Simulation summary

When Rh$_3$Y$_7$ in P6$_3$mc is calculated with r²SCAN, the net magnetization is 0.03 μB/atom.
When tantalum diphosphide (TaP$_2$) in C2/m is calculated with r²SCAN, the net magnetization is 0.00 μB/atom.
We ran r2SCAN+rVV10 on Bi$_2$PtSr in P4/nmm and found that its net magnetization is 0.00 μB/atom.
When RhSiTe in Pbca is calculated with r²SCAN, the net magnetization is 0.00 μB/atom.
When Ta2CSe2 in P-3m1 is calculated with vdW-DF-cx, the net magnetization is 0.00 μB/atom.
We ran r²SCAN on AgIr$_3$La$_6$ in P2$_1$/m and found that its net magnetization is 0.00 μB/atom.
We ran r2SCAN+rVV10 on Br$_5$Cs$_3$Zn in I4/mcm and found that its net magnetization is 0.00 μB/atom.
We ran r²SCAN on PrEu in P-6m2 (remark: 4f moments left out) and found that its net magnetization is 0.00 μB/atom.
When CoMn$_3$Si in P2$_1$3 is calculated with r²SCAN (remark: the magnetic order is undecided), the net magnetization is 0.69 μB/atom.
We ran PBEsol on Co$_7$NiSi$_{16}$ in Fm$\bar{3}$m and found that its net magnetization is 0.00 μB/atom.
When chromium sulfide bromide (CrSBr) in Pmmn is calculated with r2SCAN+rVV10 (remark: the magnetic order is undecided), the net magnetization is 1.00 μB/atom. When it is measured, the saturation moment per atom is 0.9167 μB (orthorhombic layered van der Waals, single crystal, in a saturating field, magnetization).
We ran r2SCAN+rVV10 on NaBa2ReO6 in Fm-3m and found that its net magnetization is 0.00 μB/atom.
When Bi$_2$CuFeO$_6$ in R3 is calculated with r2SCAN+U, the net magnetization is 0.30 μB/atom.
We ran r²SCAN on O$_{48}$SbSr$_{16}$Ta$_7$Y$_8$ in I4/m and found that its net magnetization is 0.00 μB/atom.
We ran HSE06 on spinel zinc indate in Fd$\bar{3}$m and found that its net magnetization is 0.00 μB/atom.
When Br$_4$Na$_2$Zn in Pnma is calculated with r2SCANh, the net magnetization is 0.00 μB/atom.